Ga2AlN3 in P3m1 by HSE06@PBE → computed band-gap energy 3.63 eV [expt.: Ga2AlN3 (alloy, P63mc): band gap 4.09 eV (film, photoluminescence peak)]
indium monotelluride in P63/mmc, No. 194 by HSE → computed band-gap energy 0.84 eV [expt.: InTe (P63/mmc): band gap 1.8 eV (film, 2 layers, scanning tunnelling spectroscopy)]
ordered In0.5Al0.5N in P3m1, No. 156 by GGA-PBEsol → computed band-gap energy 0.93 eV [expt.: In0.5Al0.5N (alloy, wurtzite, P63mc): optical gap 2.56 eV (film, sputtered on sapphire, degenerate n-type 10^20-10^21 cm-3, Burstein-Moss shifted)]
ordered Cd0.5Zn0.5Se in P3m1, No. 156, (11-20) facet, 4.1-Å-thick slab by HSE06@PBE → computed band-gap energy 3.29 eV [expt.: bulk Cd0.5Zn0.5Se (alloy, F-43m): band gap 2.1 eV (experimental value quoted from Adachi's 2009 compilation)]
AlNO4 in P21, No. 4, (001) facet, 7.9-Å-thick slab by PBE+D3 → computed band-gap energy 1.65 eV
TaNbCl8 in C2 by LDA → computed band-gap energy 0.90 eV
BaSrTi2Te6 in P-6m2 by revPBE → computed band-gap energy 0.00 eV
NaLi3C2O6 in C2/m by r²SCAN → computed band-gap energy 4.50 eV
Ni7CoNb3 in Cm, No. 8 by LDA → computed band-gap energy 0.00 eV
zinc-blende CdSe in F-43m, (110) surface, 11.0 Å film by HSE06@PBE → computed band-gap energy 1.91 eV [expt.: bulk CdSe (sphalerite, F-43m): band gap 1.7 eV (300 K, direct)]
TaTiHfN3 in P3m1, No. 156, (11-20) facet, 6.1-Å-thick slab by GGA-PBE → computed band-gap energy 0.00 eV
Sb4S5Se in Cm, sheet, 1 layer by HSE06@PBE → computed band-gap energy 1.17 eV
ordered SnS0.5Se0.5 in R-3m, No. 166, (11-20) facet, 4.1-Å-thick slab by HSE → computed band-gap energy 1.81 eV
rutile SnO2 in P42/mnm, (100) surface, 14.5 Å film by HSE06@PBE → computed band-gap energy 2.71 eV [expt.: bulk SnO2 (rutile, P42/mnm): band gap 3.5 eV]
ordered GaAs0.5Sb0.5 in P3m1, No. 156 by vdW-DF2 → computed band-gap energy 0.00 eV [expt.: GaAs0.5Sb0.5 (alloy, F-43m): band gap 0.81 eV]
CuPt-ordered InAlP2 in R3m, (11-20) surface, 8.1 Å film by HSE06@PBE → computed band-gap energy 2.18 eV [expt.: Al0.5In0.5P (alloy, F-43m): smallest direct gap 2.69 eV (film, 5 K)]